Computed values

MnP-type NiSi (Pnma) | DFT-PBEsol | volume per atom 12 A^3/atom [lab value: volume = 12.09 Å³/atom (diffraction)]
K4PtO5 (C2) | DFT (r2SCAN) | volume per atom 17 A^3/atom
Y$_{2}$ZnAl$_{3}$ (Fmmm, no. 69) | DFT (r2SCAN) | volume per atom 21 A^3/atom
Rh$_{8}$Sn$_{32}$H (P2, no. 3), without spin polarization | DFT (r2SCAN) | volume per atom 23 A^3/atom
TaNiP (Pnma, no. 62) | DFT (r2SCAN) | volume per atom 13 A^3/atom
TlAs (F$\bar{4}$3m, no. 216) | r²SCAN+rVV10 | volume per atom 30 A^3/atom
ScMnB$_{4}$ (Cmmm, no. 65) | DFT (r2SCAN) | volume per atom 9 A^3/atom
Cs$_{16}$Ag$_{8}$Bi$_{7}$IrBr$_{48}$ (I4/m, no. 87) | HSEsol | volume per atom 34 A^3/atom
La3In2Al3O12 (Ia-3d) | DFT (r2SCAN) | volume per atom 13 A^3/atom
Aurivillius-phase lead bismuth niobate (Cmc2$_{1}$, no. 36) | DFT (r2SCAN) | volume per atom 14 A^3/atom [lab value: volume = 13.79 Å³/atom (diffraction)]
DySF (P4/nmm) | r²SCAN+rVV10 | volume per atom 16 A^3/atom
Ca$_{9}$(HTe)(OH)$_{17}$ (Cm, no. 8) | r²SCAN+rVV10 | volume per atom 12 A^3/atom